{"formula": "MoSi2", "sg": "P4/mmm", "xc": "WC", "calculated band gap [eV]": 0.00}
{"formula": "MnFe8Ni3", "sg": "Pmmm", "xc": "SevenNet-l3i5 (machine-learned potential)", "cell volume per atom [Å^3/atom]": 11.5}
{"formula": "2H delafossite AgAlO2", "xc": "LDA", "strong-absorption edge at α = 10 × 10⁴ cm⁻¹ [eV]": 2.756, "reflectivity R(λ = 589 nm) [%]": 21.69, "index of refraction at 589 nm": 2.744, "k at 589 nm": 0.000, "index of refraction at 193 nm": 0.886, "k at 193 nm": 0.923}
{"formula": "RbTl3I4", "sg": "Cmmm", "xc": "HSE06", "Debye temperature (elastic) [K]": 95.01}
{"formula": "Cu2AuIn4", "sg": "C2/m", "xc": "SevenNet-l3i5 (machine-learned potential)", "lowest Γ-point phonon frequency excluding acoustic modes (imaginary reported as negative) [cm-1]": 43.35}
{"formula": "rocksalt YN", "case": "+2.25% shear strain between [001] and [110]", "xc": "HSE06", "calculated E_g^dir [eV]": 1.485, "energy relative to the unstrained structure [meV/atom]": 3.128, "shearing stress [GPa]": 3.064, "experimental value": "unstrained YN (Fm-3m): smallest direct gap 1.45 eV (powder, optical absorption edge)"}
{"formula": "TiNb3Co7Cu", "sg": "R3m", "case": "-3% uniaxial strain along [11-20]", "xc": "MACE-MPA-0 (machine-learned potential)", "energy relative to the unstrained structure [meV/atom]": 7.754, "applied uniaxial stress (σ > 0 for tension) [GPa]": -6.534}
{"formula": "Cu2CdTiSeS3", "sg": "P1", "xc": "SevenNet-l3i5 (machine-learned potential)", "cell volume per atom [Å^3/atom]": 21.5}